Calculated properties

MgAgInS3 in Cm
functional: r2SCAN
compression modulus: 59 GPa

Fe2Te in P-3m1
functional: r2SCAN+rVV10
remark: doubtful
compression modulus: 41 GPa

ZnPbSe2 in P4/mmm
functional: MACE-MPA-0 (machine-learned potential)
compression modulus: 54 GPa

Hf2Ti4PdSb in Pm
functional: PET-OMat-S (machine-learned potential)
compression modulus: 118 GPa

HfZr2Ir2Cu in C2/m
functional: SevenNet-0 (machine-learned potential)
remark: doubtful: it relaxed to a cell whose proportions differ from the given one's by over 8%
compression modulus: 151 GPa

MoPt3 in P63/mmc
functional: MACE-MPA-0 (machine-learned potential)
compression modulus: 269 GPa

In3Au2SbP4 in Cm
functional: MACE-MPA-0 (machine-learned potential)
compression modulus: 63 GPa

Zr2Co2Al in P4/mbm
functional: PBEsol
compression modulus: 154 GPa

ordered Sn1.5Ge2.5C in Imm2
functional: PBEsol
compression modulus: 76 GPa

BaCu2In in R-3m
functional: PET-OMat-S (machine-learned potential)
compression modulus: 44 GPa

InGa3Se4Te2 in Cm
functional: PET-OMat-S (machine-learned potential)
compression modulus: 21 GPa

Ga5SbAs2Se3 in Pmm2
functional: PET-OMAD-S (machine-learned potential)
compression modulus: 41 GPa

HfAuIn in P-6m2
functional: MACE-MPA-0 (machine-learned potential)
compression modulus: 124 GPa

ZrNb2CN2 in P-3m1
functional: PBEsol
compression modulus: 300 GPa

SrCaAs2P4 in P1
functional: PBEsol
compression modulus: 51 GPa

Ag2AuVSe4 in P-42m
functional: SevenNet-l3i5 (machine-learned potential)
compression modulus: 17 GPa

BaMg5Pt2 in Immm
functional: PET-OMat-S (machine-learned potential)
compression modulus: 42 GPa

V3MoB4 in Pm
functional: PBEsol
compression modulus: 300 GPa

Ir3Rh3Pt in R-3
functional: PBEsol
compression modulus: 333 GPa

ZnSiP2 in C2
functional: r2SCAN
compression modulus: 95 GPa
measured: ZnSiP2 (I-42d): bulk modulus = 97.5 GPa (powder)

ordered Hf0.2Zr0.8C in I4/mmm
functional: PBEsol
compression modulus: 239 GPa

AgS2TaO7 in Cmcm
functional: MACE-MPA-0+D3(BJ) (machine-learned potential)
compression modulus: 39 GPa

LaScNiP2 in P63mc
functional: PBEsol
compression modulus: 115 GPa

FePt2Ni8 in C2/m
functional: PBEsol
compression modulus: 235 GPa

HfNbCoGe2 in C2/m
functional: PET-OMat-S (machine-learned potential)
compression modulus: 165 GPa

Cu3SbS4 in P-43m
functional: PBEsol
compression modulus: 82 GPa

Bi2Se3 in Cm
functional: GFN1-xTB (tight binding)
compression modulus: 42 GPa
measured: Bi2Se3 (R-3m): bulk modulus = 32.9 GPa (powder, equation-of-state fit)

ZrGeSSe3 in Cmc21
functional: PET-OMat-S+D3(BJ) (machine-learned potential)
compression modulus: 32 GPa

Mn3FeCo4 in Pmm2
functional: PBEsol
compression modulus: 256 GPa

Sc2IrNi2Pt in C2/m
functional: PET-OMat-S (machine-learned potential)
compression modulus: 167 GPa

Sr2AlGeAs in P21/m
functional: PBEsol
compression modulus: 32 GPa

BaTaNb3O6 in I4/mmm
functional: SevenNet-l3i5 (machine-learned potential)
compression modulus: 172 GPa